First-principles data

Task: estimate the GGA-PBEsol result for Sn₅Si₆ in C2/c, monoclinic (at 2 GPa).
Answer: D(E) averaged from about 0.4 eV below to about 0.4 eV above EF 0.455 states/eV per atom

Task: estimate the r²SCAN+rVV10 result for ScZnInO₄ in R3m, rhombohedral (ε_[11-20] = -0.8%, uniaxial).
Answer: calculated Eg (direct) 2.301 eV

Task: estimate the PBE+U result for Lu₂Eu₂Ni₂C₅ in Pmm2, orthorhombic.
Answer: maximum spin magnetic moment on a single atom 6.660 Bohr magnetons

Task: estimate the GGA-PBEsol result for Ru₄RhCo₃ in Pmm2, orthorhombic (+2% equibiaxial strain in (001), other strain components zero) (remark: doubtful).
Answer: E(ε) − E(0) 19.55 meV per atom

Task: estimate the GGA-PBE result for ScInO₃ in R32, rhombohedral.
Answer: frequency of the lowest Γ-point optical mode (negative values denote imaginary frequencies) 147.4 1/cm

As measured, LiMnPO4 (olivine, Pnma) has an ordered moment of 4.29 μB (for Mn).
Task: estimate the GGA-PBE result for LiMnPO₄ in R-3, rhombohedral (remark: not the ground state).
Answer: maximum spin magnetic moment on a single atom 4.558 Bohr magnetons and ΔE relative to Pnma 82.70 meV per atom

Task: estimate the r²SCAN result for Ba₃Si₆N₂O₁₂ in P-3, trigonal (ε_[1-100] = -1%, uniaxial).
Answer: calculated Eg (direct) 5.606 eV

When LaZn5 (P6/mmm) is measured, the formation enthalpy is -188.4 kJ/mol (powder, 298 K, solution calorimetry in liquid tin).
Task: estimate the MACE-MPA-0 (machine-learned potential) result for LaZn₅ in P6/mmm, hexagonal.
Answer: E_form -0.31 eV/atom

Task: estimate the PBE+D3(BJ) result for ordered Mg₀.₅Zn₀.₅O in P3m1, trigonal (at 8 GPa).
Answer: cell volume per atom 11.3 Å³ per atom

Task: estimate the PET-OMat-S (machine-learned potential) result for Sr₂TiFeO₆ in Fm-3m, cubic (ε_[110] = +1.5%, uniaxial).
Answer: cell volume per atom 12.2 Å³ per atom

Q: What does GGA-PBEsol give for Zn2SSe in P3m1 (+3% biaxial strain in the (0001) plane, other dimensions held)?
A: The hole effective mass mh* harmonically averaged over directions is 0.313 m_0, the E(ε) − E(0) is 17.67 meV per atom and the mean biaxial stress (tension positive) is 4.437 GPa.

Experimentally, RhFe (ordered, Pm-3m) has an ordered moment of 3.1 μB (for Fe, ferromagnetic phase, approximate).
Q: What does vdW-DF2 give for RhFe in Cmmm, orthorhombic?
A: The D(E) averaged from about 0.2 eV below to about 0.2 eV above EF is 1.232 states/eV per atom, the average electron speed at the Fermi level is 3.803 10⁵ m/s, the spin polarization near EF is -23.65 % and the maximum spin magnetic moment on a single atom is 2.832 Bohr magnetons.

Q: What does PET-OMat-S (machine-learned potential) give for Ta₅W₂C₇ in R-3m, rhombohedral?
A: The cell volume per atom is 11.0 Å³ per atom.

Task: estimate the rSCAN result for Ge2As2Te5 in P-3m1.
Answer: calculated Eg (direct) 0.356 eV

Task: estimate the GGA-PBEsol result for Sr2ZrTiO6 in I4/m.
Answer: cell volume per atom 12.7 Å³ per atom

Measurements on InSe (P63/mmc) find a band gap of 1.28 eV.
Task: estimate the r²SCAN+D3(BJ) result for beta-InSe in P6₃/mmc, hexagonal.
Answer: calculated band-gap energy 0.78 eV

Task: estimate the GGA-PBE result for ordered Hf₀.₂₅Ti₀.₇₅O₂ in C222, orthorhombic (ε_[010] = -1.2%, uniaxial).
Answer: average electron effective mass 0.64 m_0

Q: What does PBE+D3(BJ) give for WMo2VS8 in P-6m2?
A: The cell volume per atom is 17.1 Å³ per atom.

Q: What does GGA-PBE give for ordered Ni₃Ge₀.₅Si₀.₅ in P4/mmm, tetragonal (-2% biaxial strain parallel to (001))?
A: The E(ε) − E(0) is 8.899 meV per atom and the mean biaxial stress (tension positive) is -6.520 GPa.

Q: What does GGA-PBEsol give for Ag5In3Sb4 in Pmm2?
A: The lattice constant a is 4.117 Å, the lattice parameter b is 4.139 Å, the lattice parameter c is 16.00 Å, the mass density is 8.347 g cm⁻³ and the average nearest-neighbor distance is 2.944 Å.

Q: What does GGA-PBE give for TaWO₄ in Cmmm, orthorhombic?
A: The E_form is -2.17 eV/atom.

Task: estimate the r²SCAN result for Cs₃Bi in Fm-3m, cubic.
Answer: cell volume per atom 51.5 Å³ per atom

Task: estimate the GFN1-xTB (tight binding) result for WMoS₂Se₂ in P-6m2, hexagonal (remark: doubtful: it relaxed to a cell whose proportions differ from the given one's by over 8%).
Answer: bulk modulus B 55 GPa

Task: estimate the GGA-PBEsol result for GaAlSb2 in R3m (+1% biaxial strain in the (0001) plane).
Answer: E(ε) − E(0) 1.955 meV per atom and mean biaxial stress (tension positive) 1.115 GPa